Computed values

crystal; symmetry; system; functional; remark; result; experiment
monoclinic PrC12Br2; C2/m, No. 12; -; r²SCAN+rVV10, for its lowest face; -; "surface energy 0.13 J m⁻²; work function 3.82 eV"; -
monoclinic HfV2MoO10; Pc, No. 7; -; G0W0 with the Bethe-Salpeter equation (from r²SCAN); estimated for the indirect exciton, with the direct one at 3.16 eV; calculated optical bandgap at the G0W0/BSE level 3.04 eV; -
Pd5Zn21; Fmm2; -; r²SCAN; -; net spin moment 0.00 μB/atom; -
monoclinic VSbO5; C2/c, No. 15; -; r²SCAN+U; -; net spin moment 0.00 μB/atom; -
monoclinic SrZnAs2; P2_1/m, No. 11; -; r²SCAN+rVV10; -; bulk modulus 52 GPa; -
hexagonal Hf5Ge3; P6_3/mcm, No. 193; -; r²SCAN; -; cell volume per atom 19.0 Å³/atom; -
cristobalite-type BPO4; -; (112) surface; r²SCAN; -; surface energy 0.92 J m⁻²; -
TlAlO2; R-3m; -; r²SCAN; -; bulk modulus 138 GPa; -
trigonal Li2BaSrP2; P-3m1, No. 164; (10-11) surface; r²SCAN; may be polar; surface energy 0.90 J m⁻²; -
monoclinic TaNbO5; Cm, No. 8; (100) surface; r²SCAN+rVV10; -; surface energy 0.99 J m⁻²; -
AgScHfSe4; P4122; (110) surface, slab: large; the study of adsorption in HSE06 (starting from r²SCAN's structures); -; ΔE_ads(CO) at the HSE06 level -0.65 eV; -
orthorhombic Tl2HfO3; Pnma, No. 62; (001) surface; r²SCAN; -; surface energy 0.25 J m⁻²; -
wurtzite-kesterite Cu2ZnSiSe4; -; H_i; the study of a defect (r²SCAN, against HSE06's band edges); -; defect formation enthalpy at mid-gap E_F under the growth conditions most favourable to the defect 1.74 eV; -
tetragonal LaCu2Si2; I4/mmm, No. 139; (102) surface; r²SCAN; -; work function Φ 3.33 eV; -
tetragonal ordered MgSe0.5S0.5; I-42d, No. 122; -; evGW0; -; calculated bandgap energy 5.19 eV; -
monoclinic ordered Ga0.25Al0.75N; Cm, No. 8; -; the study of doping limits (r²SCAN, against HSE06's band edges); -; "E_C − E_F at the n-type doping limit -0.04 eV; p-type pinning level E_pin − E_VBM 0.40 eV"; -
Ca2ThB6C6; Pbam; -; PBEsol; -; bulk modulus 166 GPa; -
AlTe; P63/mmc; -; r²SCAN; -; net spin moment 0.00 μB/atom; -
cubic HgSc2F6; Fd-3m, No. 227; -; a fit to the RPA's screening (on r²SCAN's bands); -; inverse range of the dielectric screening 1.28 Å⁻¹; -
orthorhombic Ba2CaCu2Si2; Immm, No. 71; (001) surface; r²SCAN+rVV10; -; work function Φ 1.98 eV; -
CaMnGeO4; Pnma; -; r²SCAN+U; -; E_f -2.46 eV atom⁻¹; -
monoclinic Ag2HgSiSe3S; Cm, No. 8; -; G0W0 with spin-orbit coupling; -; calculated bandgap energy 1.28 eV; -
orthorhombic LaTa3O9; Pnma, No. 62; -; r²SCAN; -; "E_ST(h⁺) 0.53 eV; hole polaron level depth (ε_pol − E_VBM) 1.54 eV"; -
Ag2SiAs2; I-42d; neutral Ag vacancy; r²SCAN+rVV10; -; vacancy-induced change in total magnetic moment 0.00 μ_B; -
cubic CaB6O10; P2_13, No. 198; -; r²SCAN; -; cell volume per atom 10.9 Å³/atom; -
Y2NF3; I-42d; -; r²SCAN+rVV10; -; "D_calc 5.09 g/cm^3; energy relative to the most stable decomposition products 66 meV/atom; atomisation energy per atom 6.33 eV atom⁻¹"; -
monoclinic Ba8Cu4(BO4)(AsO4)6(ClO4); Pm, No. 6; -; r²SCAN+U; -; D_calc 4.44 g/cm^3; -
monoclinic NaSr5Zn6O12; P2_1, No. 4; -; r²SCAN; the magnetic order is undecided; "largest local moment 0.17 μ_B; volume magnetization μ_0M 0.03 T; unsigned degree of spin polarisation at E_F 41 %"; -
hexagonal Sc2BeB2C; P-6m2, No. 187; (10-13) surface; r²SCAN; -; surface energy 2.32 J m⁻²; -
Si; C2/m; -; r²SCAN; -; "shear modulus G 54 GPa; tensile modulus 134 GPa"; Si (Fd-3m): shear modulus = 67 GPa (polycrystal, 298 K), Young's modulus = 160 GPa (roughly)
tetragonal CdZn3Sn4N8; P-4, No. 81; -; r²SCAN+rVV10; -; E_f -0.08 eV atom⁻¹; -
triclinic Rb3Y18Sn4Se17; P1, No. 1; -; r²SCAN; -; E_f -1.82 eV atom⁻¹; -